With DFT-HSE06, we obtain for Cs3BiTe3 [P213] a calculated energy band gap of 2.22 eV.
With r2SCAN+U, we obtain for monoclinic Cu₂ZnNiO₅ [C2/m] a calculated energy band gap of 0.00 eV.
With DFT-HSE06, we obtain for tetragonal ZnSeBr₄ [I4̄] a calculated energy band gap of 2.95 eV.
With DD-RSH-CAM with spin-orbit coupling, we obtain for CaIrO3-type MgGeO₃ a calculated energy band gap of 6.24 eV. In experiments on MgGeO3 (Pbca), the optical gap is 5.68 eV (polycrystal, 295 K, diffuse reflectance).
With DFT-r2SCAN, we obtain for monoclinic Sn₃BN₅ [P2₁/m] a calculated energy band gap of 0.48 eV.
With DFT-HSE06, we obtain for monoclinic K₃CuSb₂ [P2₁/c] a calculated energy band gap of 1.20 eV.
Calculations on Fe3GaO6 [Pna21] with DFT-HSE06 yield a calculated energy band gap of 3.49 eV.
Calculations on triclinic Mn₂VTe₅ [P1̄] with r2SCAN+rVV10 yield a calculated energy band gap of 0.00 eV.
Calculations on tetragonal HgBeTe₂ [I4̄2d] with DFT-HSE06 yield a calculated energy band gap of 1.91 eV.
Calculations on triclinic MgSO₄·4H₂O [P1] with DFT-HSE06 yield a calculated energy band gap of 7.28 eV.
Calculations on monoclinic CuMn₂O₃ [C2/m] with r2SCAN+U yield a calculated energy band gap of 0.00 eV.
Calculations on monoclinic CaNiN₂ [C2/m] with DFT-r2SCAN yield a calculated energy band gap of 0.00 eV.
With r2SCAN+rVV10, we obtain for monoclinic Pd₃SnO₅ [C2/c] (without spin polarization) a calculated energy band gap of 0.66 eV.
With DFT-HSE06, we obtain for Li12AgTi5Si6O29 [Cmm2] a calculated energy band gap of 2.37 eV.
With DFT-r2SCAN, we obtain for monoclinic Au₃IrOF₄ [C2] a calculated energy band gap of 0.00 eV.
With DFT-r2SCAN, we obtain for rhombohedral Rb₃TlCu₂Ti₃Se₈ [R3̄m] a calculated energy band gap of 0.00 eV.